Within DFT (r2SCAN), monoclinic Hf1 Ni1 Ru2 Si4 [No. 6] is found to have a formation enthalpy of -0.46 eV atom⁻¹. rhombohedral ordered Sn<sub>0.1</sub>Si<sub>0.9</sub> [No. 160] was studied in DFT (PBE), where its formation enthalpy equals 0.08 eV atom⁻¹. cubic Al18 Er1 Eu4 Rh6 [No. 216] was studied in PBE+U, where its formation enthalpy equals -0.39 eV atom⁻¹. Within DFT (PBEsol), tetragonal Ag2 Cs2 Se4 Ti1 [No. 132] is found to have a formation enthalpy of -0.95 eV atom⁻¹. Within PET-MAD-S 1.6+D3(BJ) (machine-learned potential), spinel CdY<sub>2</sub>S<sub>4</sub> [No. 227] is found to have a formation enthalpy of -2.05 eV atom⁻¹. rhombohedral B3 In2 N4 P1 [No. 160] was studied in DFT (LDA) (remark: doubtful: it includes the strain energy of another functional's geometry), where its formation enthalpy equals -0.43 eV atom⁻¹. Within WC, monoclinic ordered AlP<sub>0.8</sub>As<sub>0.2</sub> [No. 8] (remark: doubtful: it includes the strain energy of another functional's geometry) is found to have a formation enthalpy of -0.57 eV atom⁻¹. Within DFT (PBE), FeNbO4 [F222] is found to have a formation enthalpy of -2.05 eV atom⁻¹. CoPtSi2 [P4mm] was studied in WC (remark: doubtful: it includes the strain energy of another functional's geometry), where its formation enthalpy equals -0.52 eV atom⁻¹. In experiments on TiO2 (I41/amd), the formation enthalpy is -939.7 kJ/mol (anatase, 298 K). anatase TiO<sub>2</sub> [No. 141] (starting from the anatase phase) was studied in revPBE (remark: doubtful: it includes the strain energy of another functional's geometry), where its formation enthalpy equals -2.89 eV atom⁻¹. Within MS2, LaYSc2O6 [P4/mmm] (remark: doubtful: it includes the strain energy of another functional's geometry) is found to have a formation enthalpy of -3.40 eV atom⁻¹. Within DFT (LDA), trigonal Hg3 S2 Se1 [No. 157] (remark: doubtful: it includes the strain energy of another functional's geometry) is found to have a formation enthalpy of -0.24 eV atom⁻¹. Within DFT (PBE), orthorhombic Al4 Co1 Ni2 Rh1 [No. 42] (remark: doubtful: it includes the strain energy of another functional's geometry) is found to have a formation enthalpy of -0.70 eV atom⁻¹. CsLaAl2Ge2 [Pmm2] was studied in SevenNet-0 (machine-learned potential), where its formation enthalpy equals -0.28 eV atom⁻¹. Within MACE-MPA-0 (machine-learned potential), Zr2GeO3 [P-6m2] (remark: doubtful: it relaxed to a cell whose proportions differ from the given one's by over 8%) is found to have a formation enthalpy of -2.05 eV atom⁻¹. Within PET-OMAD-S (machine-learned potential), orthorhombic Ta1 Zr1 [No. 65] is found to have a formation enthalpy of 0.13 eV atom⁻¹. HfZr2GeO8 [P-4m2] was studied in MACE-MPA-0+D3(BJ) (machine-learned potential), where its formation enthalpy equals -3.06 eV atom⁻¹. tetragonal Cd1 Cu2 Si1 Te4 [No. 121] was studied in PET-OMat-S (machine-learned potential), where its formation enthalpy equals -0.18 eV atom⁻¹. Experiment gives PtAl2 (Fm-3m) a formation enthalpy of -252 kJ/mol (quoted from the de Boer and Pretorius compilations). fluorite-type PtAl2 [Fm-3m] was studied in WC, where its formation enthalpy equals -0.91 eV atom⁻¹. rhombohedral ordered Sn<sub>0.3</sub>Si<sub>0.7</sub> [No. 160] was studied in DFT (LDA), where its formation enthalpy equals 0.14 eV atom⁻¹. Within MACE-MPA-0 (machine-learned potential), monoclinic Mg3 O4 Sn1 [No. 8] is found to have a formation enthalpy of -2.34 eV atom⁻¹. Pb2HfZrO6 [P4/mmm] was studied in LAK, where its formation enthalpy equals -2.86 eV atom⁻¹. Within PET-OMat-S (machine-learned potential), orthorhombic ordered Cs<sub>0.5</sub>Rb<sub>0.5</sub>Fe<sub>2</sub>As<sub>2</sub> [No. 65] is found to have a formation enthalpy of -0.27 eV atom⁻¹. hexagonal Ni1 Ru5 [No. 187] was studied in TPSS, where its formation enthalpy equals 0.05 eV atom⁻¹.